First-principles data

crystal	symmetry	system	functional	remark	electron band mass [m0]	measured
Pb4Nb2O9	P-3m1	-	DFT-PBEsol	-	0.51	-
MgZnO2	Pm	-2.25% isotropic strain within the (001) plane	DFT-PBE	-	0.28	-
selenium diiodide	P4_2/mnm	-	DFT (LDA)	doubtful: the gap is so narrow that the bands may be inverted	0.33	-
Bi2InGaO6	P-6m2	-	DFT-PBE	-	0.41	-
Mg2Zn2S3Se	P3m1	-	BLYP+D3	-	0.20	-
Be3Cd2Zn2Se7	R3m	-	DFT-PBEsol	-	0.14	-
SrPbTi2O6	I-42m	+1% isotropic strain within the (001) plane	DFT-PBEsol	doubtful	0.61	-
ZnHgBr4	-	atomically thin sheet	DFT (LDA)	-	0.41	-
cubic SrTiO3	Pm-3m	-	revTPSS	-	0.56	electron mass 1.5 mₑ (a cyclotron mass, at a low temperature, by quantum oscillations, on electron-doped single crystals)
ScBi2AlO6	R3	-	LAK	-	0.55	-
rutile germanium dioxide	P4_2/mnm	+0.5% isotropic strain within the (001) plane	DFT-PBEsol	-	0.23	-
zinc-blende aluminum phosphide	F-43m	-	DFT (r2SCAN)	-	0.32	-
BST50	P4mm	+3% isotropic strain within the (001) plane	AM05	-	0.58	-
GeTiO3	Pm-3m	-	DFT-PBE	doubtful	0.28	-
Mg2GeSiN4	Pc	+3.6% strain applied along the [100] axis	DFT-PBEsol	-	0.29	-
lithium arsenate	Pmn2_1	-1.2% strain applied along the [001] axis	SCAN	-	0.60	-